Calculated properties

crystal  symmetry  system  expt.  functional  remark  result
TaNbCSi  R3m  -  -  DFT (PBE)  without LO-TO splitting  highest optical phonon frequency at Γ 663 cm⁻¹
Fe6CoPt  P4/mmm  -  -  EAM (force field)  -  mean atomic volume 11.5 A^3/atom
RuCoNiSi6  P3m1  (0001) in-plane biaxial strain of +0.75%  -  PET-OMat-S (machine-learned potential)  -  mean atomic volume 13.9 A^3/atom
BiSbSe3  R3m  -  -  r2SCAN+D4  -  formation energy from the elements -0.35 eV/atom
GaAlN2  P3m1  +2% uniaxial deformation along [0001]  -  DFT (PBEsol)  -  electron effective mass m* 0.23 m_0
InBPAs  R3m  external pressure of 7.5 GPa  -  DFT (PBE)  -  mean atomic volume 16.7 A^3/atom
SbFeO3  R3c  -  -  DFT (PBEsol)  not the ground state  theoretical density 5.982 g/cm³; average nearest-neighbor distance 1.957 Å; cell parameter a 5.571 Å; c 13.98 Å; mean distance between the antimony site and the 6 closest atoms 2.339 Å
Rh2CdSn  Fm-3m  -  -  WC  -  density of states N(E) averaged over approximately E_F ± 0.2 eV 0.614 states/eV per atom; mean magnitude of the group velocity on the Fermi surface 3.791 10⁵ m/s
gadolinium monosulfide (GdS)  Fm-3m  -  bulk modulus = 120 GPa  DFT (PBEsol)  not the ground state  bulk modulus B_0 94 GPa
RbOH  Cmcm  -  -  PBE0@PBE  -  calculated minimum direct band gap 5.409 eV
germanium(IV) oxide (GeO2)  Pa-3  -  GeO2 (amorphous): Poisson's ratio = 0.192, transverse speed of sound = 2.21 km/s (290 K), Debye temperature = 309 K (low-temperature limit); GeO2 (rutile, P42/mnm): longitudinal speed of sound = 8.56 km/s (293 K, Hill average of single-crystal elastic constants, ultrasonic pulse)  r2SCAN meta-GGA  -  isotropic Poisson ratio (VRH) 0.247; polycrystalline longitudinal elastic wave velocity v_l 8.704 km/s; speed of sound (shear waves, polycrystal) 5.044 km/s; Θ_D (elastic) 812.9 K
CoRuNi  P3m1  -  -  DFT (PBEsol)  -  density of states N(E) averaged over approximately E_F ± 0.4 eV 1.383 states/eV per atom; largest atomic spin magnetic moment 1.466 μB
YLaTaNbO8  P2  -  -  r2SCAN meta-GGA  -  directional harmonic mean hole mass ⟨1/m_h*⟩⁻¹ 2.144 m_0
Ag2Co2AlGaO6  Pmm2  (001) in-plane biaxial strain of -1.2%  -  DFT (PBE)  not the ground state  mean atomic volume 11.5 A^3/atom
GaScO3  R3c  same cell size and shape as GaAlO3  -  DFT (PBE)  doubtful  directional harmonic mean hole mass ⟨1/m_h*⟩⁻¹ 1.985 m_0
BaHgGeSe4  Ama2  applied [001]–[010] shear of +5.4%  unstrained BaHgGeSe4 (Ama2): band gap = 2.49 eV (powder)  HSE06@PBE  -  calculated minimum direct band gap 2.200 eV